First-principles data

compound, space group, system, experimental value, functional, remark, result
BaPdCdGa, R3m, "+2% uniaxial strain along [0001], other dimensions held", -, DFT-HSE06, -, lowest optical phonon at the zone centre (negative if imaginary) 56.55 cm⁻¹
Cu2ZnIn2Se4S, Cm, -, -, HSE12s+SOC, -, volume 23.9 Å³/atom
beta-Ga2O3, C2/m, -2.4% isotropic strain within the (100) plane, "unstrained Ga2O3 (C2/m): volume 10.44 Å³/atom (273 K, diffraction)", DFT-r2SCAN, -, volume 10.3 Å³/atom
Ga3SbN3As, P3m1, -, -, DFT-HSE06, -, bulk modulus 103 GPa
Pt4TiGa3Ge4, P-43m, -, -, DFT-r2SCAN, without LO-TO splitting, top optical phonon 275 cm-1
LiRuF6, P312, -, -, DFT (LDA), -, volume 10.8 Å³/atom
Li2AgAuZrS4, I222, -, -, DFT-PBEsol, -, mean electron mass 0.36 m_e
InGaS3, P21/m, -, InGaS3 (P61): band gap 2.73 eV (imaging spectroscopic ellipsometry), HISS, -, calculated band gap 3.05 eV